Computed values

monoclinic IrNi2Cu2Al5 [Cm]
functional: PET-OMat-S (machine-learned potential)
formation energy from the elements: -0.5 eV atom⁻¹

orthorhombic SiO2 [Ima2], +1% isotropic strain within the (001) plane
functional: CHGNet 0.3.0 (machine-learned potential)
average volume per atom: 19 A^3/atom
experimental value: unstrained SiO2 (P3121): volume = 12.62 Å³/atom (diffraction)

Sb2STe2 [R3m]
functional: r2SCAN+rVV10
m_e*: 0.13 m0

Rb2AgSbCl6 [Fm-3m]
functional: PBEsol
m_e*: 0.35 m0

Ru3CoAl6 [P3m1], +1% uniaxial strain along [1-100]
functional: PW91
average DOS within approximately ±0.2 eV of the Fermi level: 0.508 states/eV per atom

tetragonal Pt3Fe3Co2 [P-4m2], in the unit cell of Mn3Fe3Co2
functional: PBEsol
computed electronic band gap: 0.0 eV

rhombohedral LiAgBi2O6 [R32]
functional: PBEsol
calculated density: 8.048 g/cm^3
mean nearest-neighbour distance: 2.081 Å
unit-cell edge length a: 5.604 Å
unit-cell parameter c: 14.31 Å
avg. NN distance at the Bi site (6 neighbors): 2.142 Å

rhombohedral Sb16Te3 [R-3m], +1% isotropic strain within the (0001) plane
functional: PBE+D3(BJ)
unit-cell edge length a: 4.361 Å
unit-cell parameter c: 105.4 Å
calculated density: 6.687 g/cm^3
mean nearest-neighbour distance: 2.972 Å
minimum first-shell distance around Te: 3.027 Å
maximum distance from Te to its first-shell neighbors: 3.158 Å
experimental value: unstrained Sb16Te3 (R-3m): a = 4.282, c = 108.702 Å (powder, 90 K, diffraction)

Ca2TiMnO6 [Fm-3m]
functional: PBEsol
remark: not the ground state
largest local magnetic moment (spin contribution): 2.282 μB

tetragonal CaZrO2I2 [P4mm], under 1 GPa
functional: PBE+D3(BJ)
volume change: -2.777 %

monoclinic Li4Cd2SnGeS8 [Pm], under 0.5 GPa
functional: r2SCAN
unit-cell edge length a: 6.443 Å
lattice constant b: 7.865 Å
unit-cell parameter c: 6.886 Å
calculated density: 3.333 g/cm^3
mean nearest-neighbour distance: 2.357 Å
minimum first-shell distance around Ge: 2.217 Å

B2 CoFe [Pm-3m]
functional: PBE
average volume per atom: 12 A^3/atom
experimental value: volume = 11.66 Å³/atom (diffraction)